DFT results

| Compound | Space group | Case | Functional | Remark | Result | measured |
|---|---|---|---|---|---|---|
| orthorhombic Mo₂Si₆W | C222 | under biaxial strain of +0.75% in the (010) plane | PBEsol | - | maximum first-shell bond length around tungsten 2.649 angstrom; strain along the (010) plane normal -0.351 % | - |
| cubic ordered In₀.₂₅Ga₀.₇₅Sb | P4̄3m | - | PET-OMAD-S (machine-learned potential) | - | Voigt–Reuss–Hill shear modulus 25.10 GPa; E_Hill 64.07 GPa; C11 69.70 GPa; C12 36.68 GPa; C44 33.25 GPa | - |
| trigonal CN₃TiW₃ | P3m1 | - | LAK | doubtful: it includes the strain energy of another functional's geometry | formation energy per atom -0.37 eV atom⁻¹ | - |
| CdTe | - | -1.2% strain applied along the [111] axis | r2SCAN | - | cell parameter a 6.548 angstrom; ρ 5.680 g cm⁻³; mean nearest-neighbour (NN) spacing 2.830 angstrom; shortest Te–X distance (X in the first shell) 2.830 angstrom; maximum first-shell bond length around tellurium 2.837 angstrom; ⟨ε⊥⟩ 0.353 % | unstrained CdTe (F-43m): density = 5.849 g/cm³; unstrained CdTe (sphalerite, F-43m): a = 6.477 Å (298 K) |
| alpha′-Ag₃In | Pm3̄m | - | LDA | doubtful: it includes the strain energy of another functional's geometry | formation energy per atom 0.00 eV atom⁻¹ | - |
| rhombohedral FeMnO₆ScSr | R3 | - | PBE+U | - | magnetization M 0.80 μB/atom | - |
| trigonal ordered Sn₁.₅Ge₀.₅C | P3m1 | under biaxial strain of -2.4% in the (0001) plane | revTPSS | doubtful | DOS within ~0.4 eV of EF 0.278 states/eV per atom | - |
| tetragonal ordered MgSe₀.₈Te₀.₂ | I4̄m2 | - | PET-OMat-S (machine-learned potential) | without LO-TO splitting | ω_max(Γ) 311 cm^-1 | - |
| AgLuS2 | R-3m | on the lattice of KLuS2 | PBE0@PBE | - | computed minimum vertical band gap 3.263 eV | - |
| monoclinic Mo₂NiO₇Rb | P2/c | - | PBE+U | - | V/N 14.3 Å3/atom | - |
| monoclinic AlO₃Sc | C2/m | - | rigid-ion Morse (force field) | - | V/N 10.4 Å3/atom | AlO3Sc (Pnma): volume = 9.30 Å³/atom (283 K, diffraction) |
| tetragonal CoRh | P4/mmm | external pressure of 6 GPa | PBE | - | magnetization M 0.93 μB/atom | - |
| monoclinic HfSi₄WZr₂ | Pm | -2% strain applied along the [010] axis | PET-OMAD-S (machine-learned potential) | - | V/N 16.1 Å3/atom | - |
| Tl2Ba2CuO6 | I4/mmm | - | PBE | - | magnetization M 0.00 μB/atom | - |
| tetragonal CuGaN₂Rb | P4̄m2 | +2% strain applied along the [001] axis | LDA | - | V/N 16.6 Å3/atom | - |
| TaNb2N3 | Amm2 | - | RPBE | doubtful | DOS within ~0.2 eV of EF 0.080 states/eV per atom | - |
| α-AlF₃ | R3̄c | +1.5% shear, axes [11̄00] and [112̄0] | PBEsol | without LO-TO splitting | ω_max(Γ) 694 cm^-1 | - |
| monoclinic O₁₀SbTa₃ | Pm | +0.75% strain applied along the [010] axis | PET-OMat-S+D3(BJ) (machine-learned potential) | - | V/N 14.1 Å3/atom | - |
| orthorhombic Sb₂Se₃ | Pnma | -4.5% strain applied along the [001] axis | PBE+D3(BJ) | - | V/N 26.0 Å3/atom | unstrained Sb2Se3 (Pnma): volume = 26.92 Å³/atom (diffraction) |
| tetragonal Bi₂ClLuO₄ | P4/mmm | - | PET-OMat-S+D3(BJ) (machine-learned potential) | - | V/N 16.2 Å3/atom | volume = 16.18 Å³/atom (diffraction) |
| cubic AgCuPdSn | F4̄3m | at the lattice parameters of AgCuNiSn | PBE | - | mean nearest-neighbour (NN) spacing 2.727 angstrom; average nearest-neighbor distance at the 8-coordinate Pd site 2.727 angstrom | - |
| tetragonal C₂NbZr | P4/mmm | - | LDA | - | lowest ω_opt(Γ) (< 0 if imaginary) 225.5 cm^-1 | - |
| cubic InLaSr₂ | Fm3̄m | - | PET-OMat-S (machine-learned potential) | - | lowest ω_opt(Γ) (< 0 if imaginary) 38.47 cm^-1 | - |
| LiAu3 | I4/mmm | +0.75% biaxial strain in the (001) plane | PBE | - | strain along the (001) plane normal -0.914 % | - |
| Sb | Im-3m | - | MS2 | - | V/N 25.5 Å3/atom | Sb (R-3m): volume = 30.21 Å³/atom (299 K, diffraction) |
| chalcopyrite AgGaS2 | I-42d | +3% biaxial strain in the (001) plane | PBE0@PBE | - | computed minimum vertical band gap 2.652 eV | unstrained AgGaS2 (chalcopyrite, I-42d): band gap = 2.64 eV (298 K, direct) |
| monoclinic BrFePRb | Cc | - | PBEsol | doubtful | formation energy per atom -0.51 eV atom⁻¹ | - |
| trigonal AlCHfNb | P3̄m1 | +3% strain applied along the [0001] axis | PBE | - | computed energy band gap 0.00 eV | - |
| hcp Zn | P63/mmc | +2% uniaxial strain along [0001], other dimensions held | r2SCAN | without LO-TO splitting | ω_max(Γ) 134 cm^-1 | unstrained Zn (hcp, P63/mmc): highest zone-centre phonon = 4.57 THz (80 K, Γ3+ mode) |
| GeSi4 | R3m | -2.25% uniaxial strain along [11-20], other dimensions held | PBE | - | computed minimum vertical band gap 1.338 eV | - |
| HoNd4Mn2Sb | I4/mcm | - | PBE | - | formation energy per atom -0.19 eV atom⁻¹ | - |
| rhombohedral Al₄CoNiRu₂ | R3̄m | - | PET-OMat-S (machine-learned potential) | - | incompressibility 185 GPa | - |